DFT results

GdPtPO (space group P4/nmm) was studied in mBEEF, where its total magnetic moment per atom equals 1.74 μ_B/atom.

Within r2SCAN meta-GGA, Ti4WCu3 (space group P4/mmm) is found to have a total magnetic moment per atom of 0.30 μ_B/atom.

double perovskite Ba2FeMoO6 (space group Fm-3m) was studied in DFT (PBEsol), where its total magnetic moment per atom equals 0.40 μ_B/atom. As measured, Ba2FeMoO6 (Fm-3m) has a saturation moment per atom of 0.36 μB (powder, SQUID magnetometry).

PtNi4 (space group I4/mmm) was studied in vdW-DF-C09, where its total magnetic moment per atom equals 0.55 μ_B/atom.

Within r2SCAN meta-GGA, AgNiI4 (space group C2) (+4.5% shear, axes [010] and [100]) is found to have a total magnetic moment per atom of 0.00 μ_B/atom.

FeCoPdNi (space group P2/m) was studied in DFT (PBEsol), where its total magnetic moment per atom equals 1.39 μ_B/atom. Experimentally, Fe0.25Co0.25Ni0.25Pd0.25 (alloy, Fm-3m) has a saturation moment per atom of 1.458 μB (50 K, isothermal magnetization curve).

UCu2P2O10 (space group C2/m) was studied in PBEsol+SOC, where its total magnetic moment per atom equals 0.00 μ_B/atom.

Within DFT (PBEsol), Pt3FePdNi3 (space group P4mm) is found to have a total magnetic moment per atom of 0.76 μ_B/atom.